Calculated properties

compound; space group; experiment; theory; result
GdCd₄O(BO₃)₃; Cm, no. 8; -; BLYP; spin moment per Gd atom 6.78 μ_B
GdNi; Cmcm, no. 63; ordered moment 0.11 μB (orthorhombic CrB type, for Ni, 25 K, Ni L2); optB88-vdW; "spin moment per Gd atom 6.96 μ_B; spin moment per Ni atom 0.03 μ_B"
C15 GdFe₂; Fd3̄m, no. 227; -; DFT (PBE); "spin moment per Gd atom 7.31 μ_B; spin moment per Fe atom 2.12 μ_B"
Gd-211 (Gd211); -; -; RPBE; "spin moment per Gd atom 6.82 μ_B; spin moment per Cu atom 0.54 μ_B"
GdN; Fm-3m; GdN (Fm-3m): ordered moment 7 μB (film, 79.4 nm, for Gd, SQUID saturation magnetisation); vdW-DF3-opt2; spin moment per Gd atom 6.86 μ_B
GdFeO3; Pnma; -; PBE0; "spin moment per Gd atom 6.87 μ_B; spin moment per Fe atom 3.98 μ_B"
Gd5Si3; P63/mcm; -; AM05; spin moment per Gd atom 7.09 μ_B
GdAgGe; P6̄2m, no. 189; -; r2SCAN0; spin moment per Gd atom 7.13 μ_B
Gd(NO3)(OH)2; P21; -; optB88-vdW; spin moment per Gd atom 6.84 μ_B
hcp gadolinium metal; -; ordered moment 6.44 μB (single crystal, for Gd, local 4f moment by spin density integration, below saturation at unstated measurement temperature, excludes conduction electron polarization, polarized neutron diffraction); BEEF-vdW; spin moment per Gd atom 7.23 μ_B
GdB₆ (gadolinium hexaboride); Pm3̄m, no. 221; ordered moment 6.9 μB (for Gd, neutron diffraction); DFT (PBEsol); spin moment per Gd atom 6.78 μ_B
GdFe3(BO3)4; R32; -; rev-vdW-DF2; "spin moment per Gd atom 6.81 μ_B; spin moment per Fe atom 3.76 μ_B"
barium gadolinium niobate double perovskite; I4/m, no. 87; -; r2SCAN0; spin moment per Gd atom 6.88 μ_B
CsCl-type GdRh; -; -; vdW-DF-cx; "spin moment per Gd atom 6.95 μ_B; spin moment per Rh atom 0.06 μ_B"
K₃GdF₆; P2₁/c, no. 14; -; DFT (r2SCAN); spin moment per Gd atom 6.83 μ_B
Ba2GdInSe5; Cmc21; -; B3LYP; spin moment per Gd atom 6.99 μ_B
CsGdZnTe₃; Cmcm, no. 63; -; optB86b-vdW; spin moment per Gd atom 6.89 μ_B
cubic Laves phase GdIr₂; -; -; revPBE+D3; spin moment per Gd atom 6.98 μ_B
CsGdCdSe₃; Cmcm, no. 63; -; HSE06+D3; spin moment per Gd atom 7.01 μ_B
GdVO4; I41/amd; -; DFT (PBEsol); spin moment per Gd atom 6.81 μ_B
CsGdHgSe₃; Cmcm, no. 63; -; rVV10; spin moment per Gd atom 6.88 μ_B
Ba3Gd2P4S16; Pbcn; -; revPBE; spin moment per Gd atom 6.90 μ_B
BaGd₂ZnO₅; Pnma, no. 62; -; HSE06+D3; spin moment per Gd atom 6.87 μ_B